BaSr2Zn3O6 [C2, no. 5] (at 3 GPa) was studied in optB88-vdW, where its theoretical energy gap equals 2.42 eV.
Mg3ZnSi2O8 [Cm, no. 8] (+1% uniaxial strain along [001]) was studied in RS-DDH, where its theoretical energy gap equals 6.86 eV.
Cd6Zn2SSe7 [P3m1] (+1.5% biaxial strain in the (0001) plane) was studied in hybrid DFT (HSE06), where its theoretical energy gap equals 1.63 eV.
Within evGW0@r2SCAN, Cd2Mg2S3Se [R3m, no. 160] is found to have a theoretical energy gap of 3.15 eV.
Within hybrid DFT (HSE06), Mg4SSe3 [Pm-3m, no. 221] (-1.5% uniaxial strain along [001]) is found to have a theoretical energy gap of 2.78 eV.
Within r2SCAN+rVV10, Mo2CoB2 [Immm, no. 71] is found to have a theoretical energy gap of 0.00 eV.
SrLaPd6Au4 [Immm] was studied in hybrid DFT (HSE06), where its theoretical energy gap equals 0.00 eV.
Zr3RhZn3Ge2 [P-62m, no. 189] was studied in r2SCAN+SOC, where its theoretical energy gap equals 0.00 eV.
Within HISS, MnNiPdSe6 [P312, no. 149] (remark: not the ground state) is found to have a theoretical energy gap of 0.00 eV.
Within DFT (PBEsol), Ti2Ni [I4/mmm, no. 139] (on the lattice of Ti2Au) is found to have a theoretical energy gap of 0.00 eV.
Co2PtNiAl2 [P4mm, no. 99] was studied in vdW-DF2, where its theoretical energy gap equals 0.00 eV.
Within revPBE0, Al2PSb [P3m1, no. 156] (-1.5% uniaxial strain along [11-20]) is found to have a theoretical energy gap of 1.60 eV.
Within hybrid DFT (HSE06), Ga3AsN2 [P3m1, no. 156] is found to have a theoretical energy gap of 0.00 eV.
AuCuAg [P3m1, no. 156] was studied in hybrid DFT (HSE06), where its theoretical energy gap equals 0.00 eV.
BiSeBr [P21/m, no. 11] was studied in HSE06+D3, where its theoretical energy gap equals 1.93 eV. When BiSeBr (Pnma) is measured, the optical gap is 1.54 eV (light polarised E perpendicular to c).
Within HISS, Ir2Ag5 [C2/m, no. 12] is found to have a theoretical energy gap of 0.00 eV.
Within hybrid DFT (HSE06), LaYNb2O8 [I-4] is found to have a theoretical energy gap of 5.69 eV.
Within MS-B86bl, W2TiMoSe8 [Pmm2, no. 25] is found to have a theoretical energy gap of 0.00 eV.
Sn5Ge4Pb3 [P3m1] was studied in LAK, where its theoretical energy gap equals 0.00 eV.
MgO [P3m1, no. 156] (+3.6% shear strain between [1-100] and [11-20]) was studied in revPBE0, where its theoretical energy gap equals 6.03 eV. Measurements on unstrained MgO (Fm-3m) find a band gap of 7.7 eV (direct, optical).
Ti2GaN [P63/mmc] (on the lattice of Ti2AlN) was studied in HISS, where its theoretical energy gap equals 0.00 eV.
Within hybrid DFT (HSE06), HfNbZn2 [Fm-3m, no. 225] is found to have a theoretical energy gap of 0.00 eV.
Within BEEF-vdW, Ti2Al [I4/mmm, no. 139] is found to have a theoretical energy gap of 0.00 eV.
CdZn5Se6 [R3m, no. 160] (on the lattice of CdZn5S6) was studied in hybrid DFT (HSE06), where its theoretical energy gap equals 2.43 eV. When unstrained CdZn5Se6 (alloy, F-43m) is measured, the band gap is 2.43 eV (295 K, free-exciton photoluminescence).
Cd2HgS2Se [P1] was studied in r2SCAN+D3(BJ), where its theoretical energy gap equals 1.03 eV.
Within MS2, AgAl3 [P4/nmm, no. 129] is found to have a theoretical energy gap of 0.00 eV.
Within SCAN, Mn3Al2Sn [P-3m1, no. 164] is found to have a theoretical energy gap of 0.00 eV.
MgLaMn2Al [I-4m2, no. 119] was studied in HSEsol (remark: doubtful: it relaxed to a cell whose proportions differ from the given one's by over 8%), where its theoretical energy gap equals 0.00 eV.
ScIn2N3 [P-3m1, no. 164] (-2.25% biaxial strain in the (0001) plane, other dimensions held) was studied in PBEsol0, where its theoretical energy gap equals 3.11 eV.
Within hybrid DFT (HSE06), Hg2Mg4SeTe5 [P3m1, no. 156] (-0.8% uniaxial strain along [11-20]) is found to have a theoretical energy gap of 0.68 eV.
Ni2CuAl [Pmmm, no. 47] was studied in DFT (r2SCAN), where its theoretical energy gap equals 0.00 eV.
Within B1WC, In4As3Sb [P3m1] is found to have a theoretical energy gap of 0.00 eV.